formula & symmetry & measured & functional & volume [Å³ per atom] \\
\hline
iridium triantimonide & Im$\bar{3}$ & volume = 24.76 Å³/atom (diffraction) & rVV10 & 27 \\
lutecium & P6$_{3}$/mmc & volume = 29.50 Å³/atom (diffraction) & optB88-vdW & 28 \\
Ba5In4Te4S7 & Imm2 & volume = 31.43 Å³/atom (293 K, diffraction) & AM05 & 31 \\
cotunnite (PbCl2) & Pnma & volume = 25.91 Å³/atom (diffraction) & rev-vdW-DF2 & 26 \\